When tetragonal MnAuSb (space group P4/nmm, No. 129) (using the LiAuSb cell parameters) is calculated with r2SCAN+rVV10, the magnetization M is 1.44 Bohr magnetons per atom.

When monoclinic GeCO<sub>4</sub> (space group C2, No. 5) (using the SiCO<sub>4</sub> cell parameters) is calculated with DFT-PBE, the computed bandgap is 4.06 eV.

We ran vdW-DF-cx on orthorhombic HfMgZn<sub>4</sub> (space group Pmma, No. 51) (+1.5% biaxial strain parallel to (001)) and found that its density of states within about 0.4 eV of the Fermi energy is 0.492 states/eV per atom.

When a nanosheet of TiOCl (-1.2% in-plane biaxial strain) is calculated with DFT-PBE, the electron work function is 5.13 eV.

When rhombohedral BiCrO<sub>3</sub> (space group R32, No. 155) (uniaxial [0001] strain of -3%) is calculated with PBE0, the computed bandgap is 2.83 eV. Experimentally, unstrained BiCrO3 (monoclinic distorted perovskite, C2/c) has a band gap of 1.4 eV (powder, soft X-ray emission and absorption).

When trigonal Pb<sub>3</sub>S<sub>2</sub>Se (space group P-3m1, No. 164) (uniaxial [0001] strain of +0.75%) is calculated with DFT-PBEsol, the lattice parameter a is 4.210 Å, the c-axis lattice parameter is 10.41 Å, the density is 7.947 g/cc, the ⟨d<sub>NN</sub>⟩ is 2.973 Å, the minimum distance from Pb to its nearest neighbors is 2.960 Å and the maximum distance from Pb to its first-shell neighbors is 3.039 Å.

When wurtzite AlSb is calculated with HSE06@PBE, the computed bandgap is 1.64 eV. As measured, AlSb (zincblende, F-43m) has a band gap of 1.62 eV.

We ran B3PW91 on Ga4P3Sb (space group Amm2) and found that its computed smallest direct gap is 1.144 eV.